DFT results

At the rVV10 level, Na2PtBr6 (R-3) shows a volume per atom of 27.8 A^3/atom. At the HSE level, tetragonal BaAu2O4 (I4_1/a) shows a volume per atom of 15.3 A^3/atom. In the lab, BaAu2O4 (I41/a) shows a volume of 15.14 Å³/atom (diffraction). According to r²SCAN, orthorhombic FeIn (Cmmm) has a volume per atom of 18.6 A^3/atom. At the r²SCAN level, Au2Sb (Fm-3m) shows a volume per atom of 23.0 A^3/atom. At the SevenNet-0 (machine-learned potential) level, monoclinic SrNb2Se6 (C2/m) shows a volume per atom of 30.1 A^3/atom. At the GGA-PBEsol level, TiZn5 (P2/m) shows a volume per atom of 14.2 A^3/atom. According to PET-OMAD-S (machine-learned potential), tetragonal ZrSe (P4/nmm) has a volume per atom of 19.7 A^3/atom. At the EAM (force field) level, orthorhombic Ag4Cu (Fmmm) shows a volume per atom of 16.2 A^3/atom. At the GGA-PBEsol level, trigonal RbMoSeO6 (P312) shows a volume per atom of 15.8 A^3/atom. At the PET-MAD-S 1.6+D3(BJ) (machine-learned potential) level, tetragonal LuGe2NbO8 (I-4) shows a volume per atom of 10.3 A^3/atom. According to PET-OMat-S (machine-learned potential), tetragonal KF2 (I4/mmm) has a volume per atom of 18.0 A^3/atom. According to r²SCAN+SOC, orthorhombic ZrZn (Pnma) has a volume per atom of 18.6 A^3/atom. Experimentally, ZrZn (Pm-3m) has a volume of 18.56 Å³/atom (diffraction). At the HSE level, AuSb (Cmcm) (remark: doubtful: it relaxed to a cell whose proportions differ from the given one's by over 8%) shows a volume per atom of 25.5 A^3/atom. According to r²SCAN, LiBaN (Pnma) (remark: doubtful: two programs disagree under PBEsol) has a volume per atom of 18.5 A^3/atom. At the MACE-MPA-0 (machine-learned potential) level, orthorhombic vanadium disilicide (Fddd) shows a volume per atom of 12.6 A^3/atom. As measured, VSi2 (P6422) has a volume of 12.82 Å³/atom (diffraction). At the GGA-PBEsol level, WRu3Al2 (P4/mmm) shows a volume per atom of 13.7 A^3/atom.